| Crystal | Space group | Case | Theory | Remark | Result | lab value |
|---|---|---|---|---|---|---|
| Na1 Nb2 O6 Ti1 | P4/mmm, tetragonal | - | MACE-MPA-0 (machine-learned potential) | - | min. optical phonon freq. at Γ (imag. as negative) -194.9 cm⁻¹ | - |
| B4N3P | Cm | - | r2SCAN meta-GGA | - | calculated energy gap 1.68 eV | - |
| MnNbS4 | Amm2 | - | GGA-PBE | - | density of electronic states g(E) within roughly 0.4 eV on either side of the Fermi level 0.437 states/eV per atom; largest local spin magnetic moment μ_spin 2.783 Bohr magnetons | - |
| Ca1 O3 Ti1 | R3m, rhombohedral | - | WC | - | calculated smallest direct gap 3.071 eV | Ca1 O3 Ti1 (orthorhombic perovskite, Pnma): smallest direct gap 3.5 eV (Gamma-Gamma, approximate) |
| GeSi5N8 | Pm | -2.25% biaxial strain in the (100) plane | GGA-PBE | - | calculated energy gap 4.30 eV | - |
| cubic BaTiO3 | Pm-3m | -0.8% biaxial strain in the (001) plane | GGA-PBEsol | - | energy difference ΔE with respect to the unstrained lattice 1.991 meV per atom; mean in-plane stress σ∥ (positive = tensile) -2.942 GPa | - |
| Y2TiSiO7 | Cm | - | r2SCAN meta-GGA | doubtful | mh* (harmonic average over directions) 3.924 m0 | - |
| rocksalt TiC | Fm-3m, cubic | - | GFN1-xTB (tight binding) | without LO-TO splitting | ω_max(Γ) 379 cm⁻¹ | - |
| Al1 In1 O3 | R32, rhombohedral | +2.25% strain applied along the [1-100] axis | PET-MAD-S 1.6 (machine-learned potential) | - | energy difference ΔE with respect to the unstrained lattice 4.390 meV per atom; uniaxial stress (+ tensile, − compressive) 5.905 GPa | - |
| Mg3CdZn2Se6 | P3m1 | - | GGA-PBE | - | mh* (harmonic average over directions) 0.452 m0 | - |
| Ba2 O9 Sr1 Ti3 | P3m1, trigonal | +2% strain applied along the [1-100] axis | GGA-PBE | - | V/N 13.2 Å^3/atom | - |
| Mg1 Ru1 | P4/mmm, tetragonal | - | GGA-PBEsol | without LO-TO splitting | ω_max(Γ) 299 cm⁻¹ | - |
| Ge2 Ni2 Pt3 Si3 | Cmmm, orthorhombic | at 8 GPa | PBE+D3(BJ) | - | a-axis length 3.929 Å; cell length b 26.30 Å; lattice constant c 2.671 Å; mass density 11.22 g/cm^3; nearest-neighbor distance averaged over all atoms 2.403 Å; shortest center-to-vertex distance in the Si coordination polyhedron 2.333 Å | - |
| Ge9Si7 | P3m1 | +1% biaxial strain in the (10-10) plane | Tersoff (force field) | - | V/N 21.7 Å^3/atom | - |
| Mg1 O3 Si1 | Cm, monoclinic | - | GGA-PBEsol | - | V/N 9.9 Å^3/atom | Mg1 O3 Si1 (Pbca): volume 10.42 Å³/atom (diffraction) |
| Mo1 N2 Nb1 | P-3m1, trigonal | (11-20) in-plane biaxial strain of +2% | GGA-PBEsol | - | a-axis length 2.901 Å; lattice constant c 5.829 Å; mass density 8.627 g/cm^3; nearest-neighbor distance averaged over all atoms 2.197 Å; shortest center-to-vertex distance in the Mo coordination polyhedron 2.187 Å; maximum distance from Mo to its first-shell neighbors 2.194 Å | - |
| Mg1 Ni1 O2 | R-3m, rhombohedral | - | GGA-PBEsol | without LO-TO splitting | ω_max(Γ) 534 cm⁻¹ | - |
| B2 KBr | - | - | HSE06@PBE | - | calculated smallest direct gap 5.415 eV | KBr (Fm-3m): band gap 7.6 eV |
| InGa4P5 | R3m | at 0.5 GPa | GGA-PBEsol | doubtful: the result may have an error that comes from the set-up or the analysis | electron effective mass 0.14 m0 | - |
| Mo1 Se1 Te1 | P6₃mc, hexagonal | - | r2SCAN+rVV10 | - | E_f -0.51 eV per atom | - |
| Ag2 Na1 S4 Sb1 | I-42m, tetragonal | - | HSE06@PBE | - | calculated energy gap 1.65 eV | - |
| Ni1 Pt1 Si1 | P3m1, trigonal | - | GGA-PBE | - | V/N 13.7 Å^3/atom | - |
| ordered PbSe₀.₂₅Te₀.₇₅ | R-3m, rhombohedral | +3% strain applied along the [11-20] axis | GGA-PBE | - | energy difference ΔE with respect to the unstrained lattice 4.318 meV per atom; uniaxial stress (+ tensile, − compressive) 1.373 GPa | - |
| C2 Ta1 Zr1 | P4/mmm, tetragonal | - | r2SCAN meta-GGA | without LO-TO splitting | ω_max(Γ) 631 cm⁻¹ | - |
| N1 Ni2 V2 | P4/mmm, tetragonal | - | r2SCAN meta-GGA | - | V/N 10.9 Å^3/atom | - |
| ordered InTe₀.₂₅Se₀.₂₅S₀.₅ | P3m1, trigonal | - | SevenNet-l3i5+D3(BJ) (machine-learned potential) | without LO-TO splitting | ω_max(Γ) 274 cm⁻¹ | - |
| ordered Hf₀.₅Ti₀.₅O₂ | P-4m2, tetragonal | - | GGA-PBE | doubtful | mh* (harmonic average over directions) 1.215 m0 | - |
| Ba1 C2 | P6/mmm, hexagonal | - | PW91 | - | E_f 1.28 eV per atom | Ba1 C2 (I4/mmm): formation enthalpy -17.7 kcal/mol (298 K) |
| Sc3In2BN6 | P3m1 | - | GGA-PBEsol | - | V/N 10.7 Å^3/atom | - |
| δ-HfN | - | - | GGA-PBE | - | density of electronic states g(E) within roughly 0.2 eV on either side of the Fermi level 0.310 states/eV per atom; Fermi velocity averaged over the Fermi surface 10.70 10⁵ m/s; Hill shear modulus 159.7 GPa; polycrystalline Young's modulus (Hill) 400.8 GPa; elastic constant C11 595.2 GPa; elastic constant C12 111.0 GPa | shear modulus 141 GPa (isotropic average), Young's modulus 420 GPa (ceramic, 298 K, stoichiometric, porosity unknown), C11 679 GPa (295 K, neutron scattering), C12 119 GPa (rock salt) |
| Cd1 O3 Si1 | C2/m, monoclinic | - | HSE06@PBE | - | calculated smallest direct gap 3.497 eV | Cd1 O3 Si1 (P21/c): band gap 5.1 eV (powder, 10 K, synchrotron UV-VUV luminescence excitation edge) |
| ordered PbSn₂S₁.₅Se₁.₅ | P2/m, monoclinic | (001) in-plane biaxial strain of +1.6% | GGA-PBE | - | energy difference ΔE with respect to the unstrained lattice 3.329 meV per atom; mean in-plane stress σ∥ (positive = tensile) 1.220 GPa | - |